{"formula": "Rb2Cu2TiS4", "sg": "P42/mcm", "case": "on the r2SCAN structure", "xc": "CAM-B3LYP", "calculated E_g (direct) [eV]": 5.85}
{"formula": "orthorhombic Al2BeO4", "sg": "Pnma, No. 62", "xc": "r2SCAN0", "static relative permittivity": 8.5, "experiment": "static permittivity 8.93 (chrysoberyl)"}
{"formula": "skutterudite CoP3", "xc": "PBE+D3", "enthalpy of formation [eV atom⁻¹]": -0.61, "experiment": "formation enthalpy -204.7 kJ/mol, or -0.5304 eV/atom (298 K, relative to white phosphorus)"}
{"formula": "inverse spinel Fe2NiO4", "sg": "Imma, No. 74", "xc": "vdW-DF-cx", "enthalpy of formation [eV atom⁻¹]": -1.20, "experiment": "Fe2NiO4 (Fd-3m): formation enthalpy -1084 kJ/mol (298 K)"}
{"formula": "LiBaB9O15", "sg": "R-3c", "xc": "PBE0", "volume per atom [Å³/atom]": 11.6, "experiment": "volume 11.43 Å³/atom (diffraction)"}
{"formula": "monoclinic AuRbCl4", "sg": "C2/c, No. 15", "xc": "RPBE", "volume per atom [Å³/atom]": 38.3, "experiment": "volume 29.33 Å³/atom (diffraction)"}
{"formula": "monoclinic VAlTe2O8", "sg": "P21/c, No. 14", "xc": "SCAN", "calculated E_g (direct) [eV]": 3.01, "experiment": "band gap 2.9 eV (UV-vis diffuse reflectance)"}
{"formula": "rock-salt NaCl", "sg": "Fm-3m", "xc": "HSEsol", "calculated E_gap [eV]": 6.45, "experiment": "band gap 8.5 eV (NaCl structure, approximate value)"}